crystal & symmetry & system & measured & theory & remark & cell volume per atom [Å^3/atom] \\
\hline
GaMo$_4$CP$_2$ & No. 164 & - & - & r2SCAN & - & 14.1 \\
Hf$_3$SiNb$_2$N$_6$ & No. 164 & - & - & PBEsol & - & 10.6 \\
CaTiO3 & P4mm & - & CaTiO3 (Pnma): volume = 11.18 Å³/atom (diffraction) & rigid-ion Morse (force field) & doubtful & 11.4 \\
Zn$_3$Ba$_2$As$_2$O$_2$ & No. 139 & - & - & PBEsol & - & 18.7 \\
HfZrPd$_2$Al$_2$ intermetallic & No. 189 & - & - & PET-OMat-S (machine-learned potential) & - & 17.8 \\
RuCoSi4 & R-3m & at 1.5 GPa & - & r2SCAN & - & 13.6 \\
AgIn intermetallic & No. 99 & started as Cmm2 & - & PBE & - & 21.7 \\
CaAg intermetallic & No. 63 & +1% biaxial strain in the (001) plane & unstrained CaAg (Cmcm): volume = 27.05 Å³/atom (diffraction) & r2SCAN & - & 27.2 \\
Hf2ZrTiO8 & Cm & - & - & r2SCAN & - & 13.4 \\
InGaN$_2$ (indium gallium nitride) & No. 156 & +4.5% biaxial strain in the (0001) plane & - & PBEsol & - & 14.2 \\
AlBP$_2$ & No. 160 & - & - & PBEsol & - & 15.8 \\
SnSi5C2Ge4 & Cm & +0.8% uniaxial strain along [100] & - & PBE & - & 18.8 \\
rock-salt ScSb & Fm-3m & - & volume = 25.05 Å³/atom (diffraction) & LDA & - & 23.6 \\
Sc$_5$InN$_6$ (scandium indium nitride) & No. 65 & -1% biaxial strain in the (100) plane & - & SevenNet-l3i5 (machine-learned potential) & - & 11.6 \\
PbSi2C3 & P3m1 & - & - & PBEsol+D3 & - & 12.8 \\
Pb$_2$ZrSnO$_6$ (lead zirconium tin oxide) & No. 123 & - & - & WC & - & 14.0 \\
GeSb$_2$S$_4$ & No. 119 & at 1.5 GPa & - & PBE & - & 23.0 \\
ZrTiH2 & Pmm2 & - & - & PBE & - & 11.6 \\
Sn$_5$Ga$_3$ intermetallic & No. 166 & - & - & SevenNet-0 (machine-learned potential) & doubtful: it relaxed to a cell whose proportions differ from the given one's by over 8% & 25.3 \\
Ag3Bi3AuSb & Pmm2 & - & - & PET-OMAD-S (machine-learned potential) & - & 24.3 \\
YMn₃Co & R-3m & - & - & PBE & - & 16.1 \\
Mo$_3$WS$_7$Se & No. 156 & -4.5% uniaxial strain along [1-100] & - & GFN1-xTB (tight binding) & doubtful: it relaxed to a cell whose proportions differ from the given one's by over 8% & 17.2 \\
wurtzite SiGe & - & - & - & revPBE & - & 22.4 \\
Ag$_5$NiSn$_2$ intermetallic & No. 25 & +1% uniaxial strain along [100] & - & PET-OMat-S (machine-learned potential) & - & 18.3 \\